Computed values

1. Hf₂AuB₂ (space group Cmmm): DFT-HSE06 theoretical energy gap 0.00 eV
2. PtLiAgSb (space group F4̄3m): DFT (LDA) theoretical energy gap 0.00 eV
3. K2Li2SrP2 (space group R-3m): revPBE0 theoretical energy gap 0.17 eV
4. ScSnSbTe₄ (space group R3m), +2% uniaxial strain along [0001]: HSEsol theoretical energy gap 0.69 eV
5. Y2BiSbO8 (space group Cmmm): DFT-PBEsol (remark: doubtful: two programs disagree under PBEsol) theoretical energy gap 0.33 eV
6. MoPt₂ (space group Immm), -1.5% uniaxial strain along [100], other dimensions held: DFT-HSE06 theoretical energy gap 0.00 eV
7. Cd₅HgSe₄Te₂ (space group P3m1): DFT-HSE06 theoretical energy gap 0.55 eV
8. Sc₃P₂Se (space group Immm): DFT-HSE06 theoretical energy gap 0.00 eV
9. BeOsSi (space group I4mm): DFT (LDA) theoretical energy gap 0.45 eV
10. kesterite-type Cu₂ZnSnSe₄, +1.5% shear strain between [110] and [001]: HISS theoretical energy gap 1.40 eV; vs measured: unstrained Cu2ZnSnSe4 (kesterite, I-4): band gap 1.05 eV (300 K, direct)
11. Ba2SrCaS4 (space group P2/m), +2.25% uniaxial strain along [100]: DFT-r2SCAN theoretical energy gap 2.54 eV
12. Cd₃WN₄ (space group I4̄2m): DFT-PBEsol theoretical energy gap 0.97 eV
13. B2NP (space group R3m): MS0 theoretical energy gap 1.03 eV
14. orthorhombic SrCuO₂, -1% biaxial strain in the (010) plane: DFT-r2SCAN (remark: doubtful: a missing or small moment may come from starting with too little spin, or none) theoretical energy gap 0.00 eV; vs measured: unstrained SrCuO2 (Cmcm): band gap 1.42 eV (single crystal, 300 K, polarized absorption)
15. LiLaTe₂ (space group R3̄m): r²SCAN+D4 theoretical energy gap 1.45 eV
16. MnP-type WP (space group Pnma), +2% biaxial strain in the (010) plane: r²SCAN-L theoretical energy gap 0.00 eV; vs measured: unstrained WP (Pnma): band gap 0 eV (a metal, no gap)
17. SrPtSi₃ (space group I4mm): DFT-r2SCAN theoretical energy gap 0.00 eV
18. InGa₂N₃ (space group Imm2), at 7.5 GPa: SCAN0 theoretical energy gap 2.98 eV
19. IrAgCu2 (space group P4/mmm), at 5 GPa: HISS theoretical energy gap 0.00 eV
20. TiNi₂Ga (space group P4/mmm): DFT-HSE06 theoretical energy gap 0.00 eV
21. 2H-WS₂ (space group P6₃/mmc), at 4.5 GPa: r²SCAN+rVV10 theoretical energy gap 0.87 eV; vs measured: WS2 (P63/mmc) at ambient pressure: band gap 1.4 eV (bulk, indirect)
22. Se (space group C2/m), at 1 GPa: rVV10 theoretical energy gap 0.00 eV; vs measured: Se (hexagonal, P3121) at ambient pressure: band gap 1.74 eV (300 K)
23. Ga₃BN₄ (space group P6₃mc): DFT-HSE06 theoretical energy gap 3.77 eV
24. Rh₂ZnIn (space group P4/mmm), +1% biaxial strain in the (110) plane: HISS theoretical energy gap 0.00 eV
25. Ga₂PSb (space group R3m), +2.4% biaxial strain in the (0001) plane, other dimensions held: revPBE0+SOC theoretical energy gap 0.52 eV
26. Ba3Pd3Zn3Ga2Si (space group Cm): DFT-PBEsol theoretical energy gap 0.00 eV
27. BaCuSn₂ (space group R3̄m): DFT-r2SCAN theoretical energy gap 0.00 eV
28. Cu₅In (space group C2/m), -1.5% biaxial strain in the (001) plane: DFT-HSE06 theoretical energy gap 0.00 eV
29. wurtzite-kesterite Cu₂ZnSiS₄: HSE12s theoretical energy gap 3.36 eV; vs measured: Cu2ZnSiS4 (phase not stated): optical gap 3.25 eV (300 K, unpolarized, absorption)
30. Cd₄Hg₂Se₂TeS₃ (space group C2), at 2 GPa: AK13 theoretical energy gap 1.50 eV
31. Ta₂Se (space group P4/nmm), +2.4% uniaxial strain along [100]: HSE06+D3(BJ) theoretical energy gap 0.00 eV; vs measured: unstrained Ta2Se (P4/nmm): band gap 0 eV (a metal, no gap)
32. Rb₃K₃OSe₂ (space group Fmm2), on the lattice of Rb3K3OTe2: BEEF-vdW theoretical energy gap 0.86 eV